Simulation summary

According to DFT (LDA), Mg4HgO5 in Immm has a volume of 10 Å³/atom. According to DFT (LDA), hafnium carbide in #156 has a volume of 13 Å³/atom. According to SevenNet-0 (machine-learned potential), SOD-magnesium oxide has a volume of 15 Å³/atom. Measurements on MgO (Fm-3m) find a volume of 9.44 Å³/atom (diffraction). According to PBE+D4, hexagonal rubidium arsenide (-2% biaxial strain parallel to (0001)) has a volume of 43 Å³/atom. According to MACE-MPA-0 (machine-learned potential), ScCoSi in #62 has a volume of 15 Å³/atom. According to DFT (PBE), vanadium monosulfide in #166 has a volume of 15 Å³/atom. As measured, VS (P63/mmc) has a volume of 14.21 Å³/atom (diffraction). At the MACE-MPA-0 (machine-learned potential) level, SnGeN2 in I-42d (at 16 GPa) shows a volume of 13 Å³/atom. According to MACE-MPA-0+D3(BJ) (machine-learned potential), ordered In1.5Al0.5O3 in #8 has a volume of 13 Å³/atom. According to DFT (PBE), Sn3Se2Te in P-3m1 (-0.75% biaxial strain in the (0001) plane) has a volume of 29 Å³/atom. According to DFT (r2SCAN), Sr2BiTaO6 in P21/c has a volume of 15 Å³/atom. According to DFT (PBEsol), half-Heusler yttrium platinum bismuthide has a volume of 24 Å³/atom. According to EAM (force field), Fe3Pd2 in #139 has a volume of 13 Å³/atom. At the DFT (LDA) level, ordered Na0.5Li0.5Te in #194 shows a volume of 26 Å³/atom. At the DFT (r2SCAN) level, rock-salt germanium monosulfide in #225 shows a volume of 20 Å³/atom. Measurements on GeS (Pnma) find a volume of 20.54 Å³/atom (diffraction). According to SevenNet-l3i5 (machine-learned potential), ordered NbW0.5Mo1.5 in #35 (-3% biaxial strain parallel to (001)) has a volume of 16 Å³/atom. According to PET-MAD-S 1.6 (machine-learned potential), HfMoTiN3 in #44 has a volume of 10 Å³/atom. At the rigid-ion Morse (force field) level, ordered Mg0.4Zn0.6O in #119 shows a volume of 12 Å³/atom. According to PBE+D3, ZnSn3O4 in #25 has a volume of 18 Å³/atom. At the MACE-MPA-0 (machine-learned potential) level, Sc5InN6 in #10 (+1.6% biaxial strain parallel to (001)) shows a volume of 12 Å³/atom. According to GFN1-xTB (tight binding), AlB5N4P2 in #38 has a volume of 12 Å³/atom. At the rev-vdW-DF2 level, Ga3B3N5As in P3m1 (-0.75% biaxial strain in the (0001) plane) shows a volume of 10 Å³/atom. According to rev-vdW-DF2, InBN2 in #25 has a volume of 14 Å³/atom. At the PET-OMat-S+D3(BJ) (machine-learned potential) level, MoSTe in #160 (+3.6% biaxial strain parallel to (0001)) shows a volume of 21 Å³/atom. At the DFT (PBEsol) level, Ti2N2S in #36 (at p = 8 GPa) shows a volume of 14 Å³/atom. According to PET-MAD-S 1.6 (machine-learned potential), InGa2N3 in #8 (uniaxial strain ∥ [010]: -3%) has a volume of 12 Å³/atom. According to MACE-MPA-0+D3(BJ) (machine-learned potential), ordered Ga0.25Al0.75As in #6 has a volume of 23 Å³/atom. At the MACE-MPA-0+D3(BJ) (machine-learned potential) level, CdHgTe2 in P3m1 (at 1 GPa) shows a volume of 34 Å³/atom. At the PET-OMat-S (machine-learned potential) level, Ba2AlNbSe6 in P4/mmm shows a volume of 27 Å³/atom. According to MACE-MPA-0 (machine-learned potential), CdZn6O7 in #44 (+1.6% biaxial strain parallel to (010)) has a volume of 13 Å³/atom. According to MACE-MPA-0 (machine-learned potential), FeCo7 in Fmmm (-1% biaxial strain in the (010) plane) has a volume of 11 Å³/atom. At the DFT (PBE) level, Pb2CdS3 in #164 shows a volume of 25 Å³/atom. At the DFT (PBEsol) level, scandium oxide in #132 shows a volume of 13 Å³/atom. Measurements on Sc2O3 (Ia-3) find a volume of 11.92 Å³/atom (diffraction).